| formula | symmetry | case | theory | remark | result | experiment |
|---|---|---|---|---|---|---|
| cubic Cu3PSe4 | P-43m, no. 215 | +1% biaxial strain in (001), no Poisson relaxation | MGGAC | - | density of states within about 0.2 eV of the Fermi level 0.294 states/eV per atom | - |
| orthorhombic MgSiAs2 | Pna21, no. 33 | - | HSE06 hybrid DFT | - | formation energy -0.40 eV/atom | - |
| AlN | - | - | HSE06 hybrid DFT | - | computed band gap 5.61 eV | band gap = 6.2 eV (adamantine, 300 K) |
| β-Ga2O3 | C2/m, no. 12 | ε_biax = -3% in the (001) plane | r2SCAN meta-GGA | - | volume 10.2 Å³/atom | unstrained Ga2O3 (C2/m): volume = 10.44 Å³/atom (273 K, diffraction) |
| orthorhombic SnTe | Cmc21, no. 36 | - | HSE06 hybrid DFT | - | computed band gap 0.54 eV | SnTe (Fm-3m): band gap = 0.3 eV (0 K) |
| rhombohedral Y2Ge | R-3m, no. 166 | - | LAK | - | volume 31.3 Å³/atom | - |
| orthorhombic InAl4P5 | Imm2, no. 44 | - | r²SCANh | - | computed smallest direct gap 2.220 eV | - |
| Ca2LaAl9 | R-3m | - | GGA-PBEsol | - | formation energy -0.32 eV/atom | - |
| LiCl | F-43m | - | r2SCAN meta-GGA | - | volume 20.2 Å³/atom | LiCl (Fm-3m): volume = 17.00 Å³/atom (diffraction) |
| orthorhombic TiPt5 | Cmmm, no. 65 | lattice fixed to that of TiRu5 | GGA-PBEsol | without LO-TO splitting | highest zone-center phonon frequency 274 cm-1 | - |
| rhombohedral ScTl2InCl6 | R3, no. 146 | uniaxial [1-100] strain of -1.5% | LC-ωPBE | - | computed band gap 8.45 eV | - |
| hexagonal RuB | P63/mmc, no. 194 | - | HSE06 hybrid DFT | - | lowest optical phonon at the zone centre (negative if imaginary) 191.5 cm⁻¹ | - |
| cubic MgYZnGa | F-43m, no. 216 | - | PET-MAD-S 1.6 (machine-learned potential) | - | lowest optical phonon at the zone centre (negative if imaginary) 108.7 cm⁻¹ | - |
| YAlOSe2 | P4/nmm | - | TASK | - | computed band gap 2.39 eV | - |
| orthorhombic Ir2AgZn3 | Cmmm, no. 65 | - | HSE06 hybrid DFT | - | formation energy -0.22 eV/atom | - |
| cubic CaGeF6 | Fm-3m, no. 225 | - | GGA-PBEsol | - | bulk modulus 63 GPa | - |